According to r2SCAN+rVV10, the 237Np Mössbauer spectrum of NpKRb$_2$Se$_4$ [P2/m] has a Np isomer shift relative to NpAl$_2$ of -10 mm/s.

According to r2SCAN+rVV10, C$_{16}$H$_{14}$OS [Pc] has a CBM effective mass of 5.10 m_e.

At the DFT-r2SCAN level, Al$_3$PdRu$_2$ [P4/mmm] shows a formation energy from the elements of -0.84 eV/atom.

According to DFT-r2SCAN, OsMo$_2$Ti$_8$ [C2/m] has an absorptive part ε$_2$ of the interband dielectric function averaged from 800 to 2500 nm of 50.

According to DFT-r2SCAN, Co$_2$Yb$_2$SiC [Immm] has an avg. Bader charge (Yb) of 1.46 e, an avg. Bader charge (Co) of -0.56 e, an avg. Bader charge (Si) of -0.36 e and an avg. Bader charge (C) of -1.44 e.

At the r2SCAN+rVV10 level, GaBr$_2$F [Pnna] shows a mean Ga Bader volume of 11.3 Å³, a mean Br Bader volume of 41.3 Å³ and a mean F Bader volume of 14.7 Å³.

At the DFT-r2SCAN level, Pd$_5$TiSc$_4$ [P4/mmm] shows a magnetic moment of 0.10 μB per atom.

At the DFT-HSE06 level, TiMnRhGe [F-43m] shows a calculated VBM–CBM gap of 1.02 eV.

At the DFT-r2SCAN level, Ga$_3$Zn$_2$Ca [Immm] shows an imaginary part of the interband dielectric function at 3 eV of 13 and an imaginary part of the interband dielectric function at 5 eV of 4.4.

According to DFT-r2SCAN, SnGa$_3$Mg$_3$ [Cmmm] has a 5p orbital population per Sn atom (occupied states) of 3.3 and an E$_F$-referenced center of mass of the occupied Sn 5p partial DOS of -2.90 eV.

According to DFT-HSE06, V6O5F19 [P1] has a calculated VBM–CBM gap of 3.57 eV.

According to r2SCAN+rVV10, TlAc3O3 [C2/m] has a formation energy from the elements of -2.75 eV/atom.

At the DFT-r2SCAN level, CuUP$_2$ [I4/mmm] shows a net magnetization of 0.39 T and a spin polarization at the Fermi level of 74 %. When CuUP2 (I4/mmm) is measured, the net moment is 0.245 μB/atom (by magnetic measurements, on a single crystal).

At the r2SCAN+rVV10 level, C9H10EuN3O9 [P-1] shows an O–H nearest-neighbor distance of 0.97 Å, a N–H nearest-neighbor distance of 1.03 Å, a C–H nearest-neighbor distance of 1.08 Å, a C–O nearest-neighbor distance of 1.25 Å, a first-neighbor distance r(N–N) of 1.30 Å and a C–N nearest-neighbor distance of 1.35 Å.

At the DFT-r2SCAN level, SrScZrPt2 [I-4m2] shows a perceptual lightness L* of 74, a CIELAB a* (+ red, − green) of -5, a yellowness (b*) of 10 and a C*$_{ab}$ of 12.

At the r2SCAN+U level, MoVSrO$_6$ [P1] shows a B/G ratio of 2.27, a longitudinal sound velocity v$_L$ of 5.82 km s⁻¹, a transverse sound velocity of 3.07 km s⁻¹, a Debye-averaged speed of sound of 3.43 km s⁻¹, a Debye temperature θ$_D$ of 428 K and a κ$_{ph}$,min of 1.2 W/(m K).

At the DFT-r2SCAN level, Ga$_9$InZn$_2$ [I4$_1$/amd] shows a mean atomic volume of 18.7 Å³ per atom.

At the r2SCAN+rVV10 level, La4CTe2S [P2/m] shows a perceptual lightness L* of 53, a CIELAB a* (+ red, − green) of -1, a yellowness (b*) of -7 and a C*$_{ab}$ of 7.

According to DFT-r2SCAN, Au$_4$TiY [P4/mmm] has a mean atomic volume of 18.8 Å³ per atom.

At the DFT-r2SCAN level, ZrNi9Sn2 [P4/mmm] shows a mean atomic volume of 12.6 Å³ per atom.

According to DFT-r2SCAN, In$_2$Pd$_8$S [P4/mmm] has a reflectivity at 450 nm of 57 %, a reflectivity at 550 nm of 63 %, a reflectivity at 633 nm of 65 % and a reflectivity at 650 nm of 65 %.

According to r2SCAN shifted to the HSE06 gap, Ni$_4$Ti$_3$Sb$_4$ [I-42m] has a real part of the refractive index at 589 nm with the electric field perpendicular to c of 5.29 and a n (E ∥ c, λ = 589 nm) of 4.41.

According to DFT-r2SCAN, Al$_6$ScY$_5$ [Immm] has a hyperbolic bandwidth of 0.00 eV and an absorptive part ε$_2$ of the interband dielectric function averaged from 800 to 2500 nm of 22.

At the DFT-r2SCAN level, SnRhMnTi [F-43m] shows a density of states at the Fermi level with spin-orbit coupling of 0.66 per eV per atom.